First-principles data

mullite-type Al₄Bi₂O₉, temperature: 300 by Boltzmann equation in the hybrid HSE06 => average lattice thermal conductivity at 300 K from the Boltzmann transport equation (HSE06) 8.83 W/(m·K), lowest principal lattice thermal conductivity (LTC) at 300 K from an HSE06 phonon BTE calculation 7.92 W/(m·K), ratio of κ_L along the most conductive direction to that along the least conductive at 300 K (Boltzmann transport, HSE06) 1.20, average phonon linewidth as a percentage of frequency at 300 K from a BTE calculation at the HSE06 level 1.22 %, relative coherence contribution to the lattice thermal conductivity at 300 K (BTE, HSE06) 5.57 %
ordered Hg₀.₅Cd₀.₅O (C2/m, no. 12), temperature: 300 by Boltzmann equation in the hybrid HSE06 (remark: relaxed again into space group R-3m) => average lattice thermal conductivity at 300 K from the Boltzmann transport equation (HSE06) 8.95 W/(m·K), lowest principal lattice thermal conductivity (LTC) at 300 K from an HSE06 phonon BTE calculation 7.22 W/(m·K), ratio of κ_L along the most conductive direction to that along the least conductive at 300 K (Boltzmann transport, HSE06) 1.72, average phonon linewidth as a percentage of frequency at 300 K from a BTE calculation at the HSE06 level 3.37 %, relative coherence contribution to the lattice thermal conductivity at 300 K (BTE, HSE06) 1.73 %
In₆O₁₂W (R-3, no. 148), temperature: 300 by Boltzmann equation in the hybrid HSE06 => average lattice thermal conductivity at 300 K from the Boltzmann transport equation (HSE06) 3.07 W/(m·K), lowest principal lattice thermal conductivity (LTC) at 300 K from an HSE06 phonon BTE calculation 2.88 W/(m·K), ratio of κ_L along the most conductive direction to that along the least conductive at 300 K (Boltzmann transport, HSE06) 1.20, average phonon linewidth as a percentage of frequency at 300 K from a BTE calculation at the HSE06 level 4.66 %, relative coherence contribution to the lattice thermal conductivity at 300 K (BTE, HSE06) 23.53 %
chalcopyrite silver aluminum telluride, temperature: 300 by Boltzmann equation in the hybrid HSE06 => average lattice thermal conductivity at 300 K from the Boltzmann transport equation (HSE06) 1.96 W/(m·K), lowest principal lattice thermal conductivity (LTC) at 300 K from an HSE06 phonon BTE calculation 1.88 W/(m·K), ratio of κ_L along the most conductive direction to that along the least conductive at 300 K (Boltzmann transport, HSE06) 1.06, average phonon linewidth as a percentage of frequency at 300 K from a BTE calculation at the HSE06 level 2.23 %, relative coherence contribution to the lattice thermal conductivity at 300 K (BTE, HSE06) 3.97 %
La₂O₅Re (I4/m, no. 87), temperature: 300 by Boltzmann equation in the hybrid HSE06 => average lattice thermal conductivity at 300 K from the Boltzmann transport equation (HSE06) 5.35 W/(m·K), lowest principal lattice thermal conductivity (LTC) at 300 K from an HSE06 phonon BTE calculation 5.29 W/(m·K), ratio of κ_L along the most conductive direction to that along the least conductive at 300 K (Boltzmann transport, HSE06) 1.04, average phonon linewidth as a percentage of frequency at 300 K from a BTE calculation at the HSE06 level 2.96 %, relative coherence contribution to the lattice thermal conductivity at 300 K (BTE, HSE06) 8.00 %
ilmenite NaSbO3 (R-3), temperature: 300 by Boltzmann equation in the hybrid HSE06 => average lattice thermal conductivity at 300 K from the Boltzmann transport equation (HSE06) 9.22 W/(m·K), lowest principal lattice thermal conductivity (LTC) at 300 K from an HSE06 phonon BTE calculation 3.14 W/(m·K), ratio of κ_L along the most conductive direction to that along the least conductive at 300 K (Boltzmann transport, HSE06) 3.90, average phonon linewidth as a percentage of frequency at 300 K from a BTE calculation at the HSE06 level 1.48 %, relative coherence contribution to the lattice thermal conductivity at 300 K (BTE, HSE06) 2.31 %
Ba₂CaO₆U (P2₁/c, no. 14), temperature: 300 by Boltzmann equation in the hybrid HSE06 => average lattice thermal conductivity at 300 K from the Boltzmann transport equation (HSE06) 1.77 W/(m·K), lowest principal lattice thermal conductivity (LTC) at 300 K from an HSE06 phonon BTE calculation 1.63 W/(m·K), ratio of κ_L along the most conductive direction to that along the least conductive at 300 K (Boltzmann transport, HSE06) 1.15, average phonon linewidth as a percentage of frequency at 300 K from a BTE calculation at the HSE06 level 4.11 %, relative coherence contribution to the lattice thermal conductivity at 300 K (BTE, HSE06) 20.32 %
MgNi2F6 (P42/mnm), temperature: 300 by Boltzmann equation in the hybrid HSE06 (remark: without scattering by spins) => average lattice thermal conductivity at 300 K from the Boltzmann transport equation (HSE06) 12.85 W/(m·K), lowest principal lattice thermal conductivity (LTC) at 300 K from an HSE06 phonon BTE calculation 11.47 W/(m·K), ratio of κ_L along the most conductive direction to that along the least conductive at 300 K (Boltzmann transport, HSE06) 1.36
CdMgSe₄Zn₂ (I-42m, no. 121), temperature: 300 by Boltzmann equation in the hybrid HSE06 => average lattice thermal conductivity at 300 K from the Boltzmann transport equation (HSE06) 7.94 W/(m·K), lowest principal lattice thermal conductivity (LTC) at 300 K from an HSE06 phonon BTE calculation 7.70 W/(m·K), ratio of κ_L along the most conductive direction to that along the least conductive at 300 K (Boltzmann transport, HSE06) 1.05, average phonon linewidth as a percentage of frequency at 300 K from a BTE calculation at the HSE06 level 0.96 %
AlAs₃Ca₃ (Pnma, no. 62), temperature: 300 by Boltzmann equation in the hybrid HSE06 => average lattice thermal conductivity at 300 K from the Boltzmann transport equation (HSE06) 2.20 W/(m·K), lowest principal lattice thermal conductivity (LTC) at 300 K from an HSE06 phonon BTE calculation 1.45 W/(m·K), ratio of κ_L along the most conductive direction to that along the least conductive at 300 K (Boltzmann transport, HSE06) 2.40, average phonon linewidth as a percentage of frequency at 300 K from a BTE calculation at the HSE06 level 1.41 %, relative coherence contribution to the lattice thermal conductivity at 300 K (BTE, HSE06) 10.47 %
CHf₂N₄ (P-3m1, no. 164), temperature: 300 by Boltzmann equation in the hybrid HSE06 => average lattice thermal conductivity at 300 K from the Boltzmann transport equation (HSE06) 3.31 W/(m·K), lowest principal lattice thermal conductivity (LTC) at 300 K from an HSE06 phonon BTE calculation 3.30 W/(m·K), ratio of κ_L along the most conductive direction to that along the least conductive at 300 K (Boltzmann transport, HSE06) 1.00, average phonon linewidth as a percentage of frequency at 300 K from a BTE calculation at the HSE06 level 4.34 %, relative coherence contribution to the lattice thermal conductivity at 300 K (BTE, HSE06) 8.77 %
chalcopyrite copper gallium telluride (I-42d, no. 122), temperature: 300 by Boltzmann equation in the hybrid HSE06 => average lattice thermal conductivity at 300 K from the Boltzmann transport equation (HSE06) 9.88 W/(m·K), lowest principal lattice thermal conductivity (LTC) at 300 K from an HSE06 phonon BTE calculation 9.71 W/(m·K), ratio of κ_L along the most conductive direction to that along the least conductive at 300 K (Boltzmann transport, HSE06) 1.05, average phonon linewidth as a percentage of frequency at 300 K from a BTE calculation at the HSE06 level 1.07 %, relative coherence contribution to the lattice thermal conductivity at 300 K (BTE, HSE06) 1.25 % [lab value: thermal conductivity 5.5 W/(m K) (polycrystal, 97% dense, 300 K, absolute steady-state method)]
MoN₂Zr (P6₃/mmc, no. 194), temperature: 300 by Boltzmann equation in the hybrid HSE06 (remark: without scattering by electrons; metallic, and in good metals electrons carry most of the heat; the lattice part leaves out scattering by electrons, so may be too high) => average lattice thermal conductivity at 300 K from the Boltzmann transport equation (HSE06) 36.11 W/(m·K), smallest principal value of the lattice thermal conductivity tensor at 300 K (HSE06) 15.2 W/(m·K), ratio of κ_L along the most conductive direction to that along the least conductive at 300 K (Boltzmann transport, HSE06) 3.06
zircon-type calcium chromate, temperature: 300 by Boltzmann equation in the hybrid HSE06 => average lattice thermal conductivity at 300 K from the Boltzmann transport equation (HSE06) 4.69 W/(m·K), lowest principal lattice thermal conductivity (LTC) at 300 K from an HSE06 phonon BTE calculation 4.01 W/(m·K), ratio of κ_L along the most conductive direction to that along the least conductive at 300 K (Boltzmann transport, HSE06) 1.50, average phonon linewidth as a percentage of frequency at 300 K from a BTE calculation at the HSE06 level 2.92 %, relative coherence contribution to the lattice thermal conductivity at 300 K (BTE, HSE06) 8.10 %
MgS (F-43m), temperature: 300 by Boltzmann equation in the hybrid HSE06 => average lattice thermal conductivity at 300 K from the Boltzmann transport equation (HSE06) 42.28 W/(m·K), lowest principal lattice thermal conductivity (LTC) at 300 K from an HSE06 phonon BTE calculation 42.28 W/(m·K), ratio of κ_L along the most conductive direction to that along the least conductive at 300 K (Boltzmann transport, HSE06) 1.00, average phonon linewidth as a percentage of frequency at 300 K from a BTE calculation at the HSE06 level 0.65 %
double perovskite Ba₂O₆ScTa (Fm-3m, no. 225), temperature: 300 by Boltzmann equation in the hybrid HSE06 => average lattice thermal conductivity at 300 K from the Boltzmann transport equation (HSE06) 6.92 W/(m·K), lowest principal lattice thermal conductivity (LTC) at 300 K from an HSE06 phonon BTE calculation 6.92 W/(m·K), ratio of κ_L along the most conductive direction to that along the least conductive at 300 K (Boltzmann transport, HSE06) 1.00, average phonon linewidth as a percentage of frequency at 300 K from a BTE calculation at the HSE06 level 1.87 %, relative coherence contribution to the lattice thermal conductivity at 300 K (BTE, HSE06) 5.47 %
LaGaTeO6 (P-31c), temperature: 300 by Boltzmann equation in the hybrid HSE06 => average lattice thermal conductivity at 300 K from the Boltzmann transport equation (HSE06) 7.18 W/(m·K), lowest principal lattice thermal conductivity (LTC) at 300 K from an HSE06 phonon BTE calculation 6.07 W/(m·K), ratio of κ_L along the most conductive direction to that along the least conductive at 300 K (Boltzmann transport, HSE06) 1.28, average phonon linewidth as a percentage of frequency at 300 K from a BTE calculation at the HSE06 level 1.47 %, relative coherence contribution to the lattice thermal conductivity at 300 K (BTE, HSE06) 4.72 %
In₂O₆SnZn (Ibca, no. 73), temperature: 300 by Boltzmann equation in the hybrid HSE06 => average lattice thermal conductivity at 300 K from the Boltzmann transport equation (HSE06) 5.23 W/(m·K), smallest principal value of the lattice thermal conductivity tensor at 300 K (HSE06) 5.11 W/(m·K), κ_L,max/κ_L,min (HSE06, 300 K) 1.05, mode-averaged phonon linewidth normalized by frequency at 300 K with the HSE06 hybrid functional 3.1 %, relative coherence contribution to the lattice thermal conductivity at 300 K (BTE, HSE06) 15.95 %
ScAlN2 (Pmc21), temperature: 300, grain: 1 by Boltzmann equation in the hybrid HSE06 => average lattice thermal conductivity at 300 K from the Boltzmann transport equation (HSE06) 53.34 W/(m·K), lowest principal lattice thermal conductivity (LTC) at 300 K from an HSE06 phonon BTE calculation 40.27 W/(m·K), ratio of κ_L along the most conductive direction to that along the least conductive at 300 K (Boltzmann transport, HSE06) 1.53, average phonon linewidth as a percentage of frequency at 300 K from a BTE calculation at the HSE06 level 0.55 %, relative coherence contribution to the lattice thermal conductivity at 300 K (BTE, HSE06) 0.32 %, average lattice thermal conductivity at 300 K for a grain size of 1 nm (BTE, HSE06) 2.07 W/(m·K)
MnO₄V (Imma, no. 74), temperature: 300 by Boltzmann equation in the hybrid HSE06 (remark: without scattering by spins) => average lattice thermal conductivity at 300 K from the Boltzmann transport equation (HSE06) 8.15 W/(m·K), lowest principal lattice thermal conductivity (LTC) at 300 K from an HSE06 phonon BTE calculation 2.63 W/(m·K), ratio of κ_L along the most conductive direction to that along the least conductive at 300 K (Boltzmann transport, HSE06) 5.13
Hg₂Se₃Zn (Imm2, no. 44), temperature: 300 by Boltzmann equation in the hybrid HSE06 (remark: k-mesh untested) => average lattice thermal conductivity at 300 K from the Boltzmann transport equation (HSE06) 1.26 W/(m·K), lowest principal lattice thermal conductivity (LTC) at 300 K from an HSE06 phonon BTE calculation 1.06 W/(m·K), ratio of κ_L along the most conductive direction to that along the least conductive at 300 K (Boltzmann transport, HSE06) 1.43
ceria (cerium dioxide) (Fm-3m, no. 225), temperature: 300 by Boltzmann equation in the hybrid HSE06 => average lattice thermal conductivity at 300 K from the Boltzmann transport equation (HSE06) 13.39 W/(m·K), lowest principal lattice thermal conductivity (LTC) at 300 K from an HSE06 phonon BTE calculation 13.39 W/(m·K), ratio of κ_L along the most conductive direction to that along the least conductive at 300 K (Boltzmann transport, HSE06) 1.00, average phonon linewidth as a percentage of frequency at 300 K from a BTE calculation at the HSE06 level 2.40 %, relative coherence contribution to the lattice thermal conductivity at 300 K (BTE, HSE06) 4.18 % [lab value: thermal conductivity 12.1 W/(m K) (ceramic, 99+% pure, density 7.0 g/cm3)]
PdSSe (P2₁2₁2₁, no. 19), temperature: 300 by Boltzmann equation in the hybrid HSE06+D3 => average lattice thermal conductivity at 300 K from the Boltzmann transport equation (HSE06) 17.37 W/(m·K), lowest principal lattice thermal conductivity (LTC) at 300 K from an HSE06 phonon BTE calculation 3.91 W/(m·K), ratio of κ_L along the most conductive direction to that along the least conductive at 300 K (Boltzmann transport, HSE06) 6.62, average phonon linewidth as a percentage of frequency at 300 K from a BTE calculation at the HSE06 level 0.58 %, relative coherence contribution to the lattice thermal conductivity at 300 K (BTE, HSE06) 0.39 %
gadolinium sesquichloride (C2/m, no. 12), temperature: 300 by Boltzmann equation in the hybrid HSE06 (remark: without scattering by spins) => average lattice thermal conductivity at 300 K from the Boltzmann transport equation (HSE06) 2.76 W/(m·K), lowest principal lattice thermal conductivity (LTC) at 300 K from an HSE06 phonon BTE calculation 0.76 W/(m·K), ratio of κ_L along the most conductive direction to that along the least conductive at 300 K (Boltzmann transport, HSE06) 6.37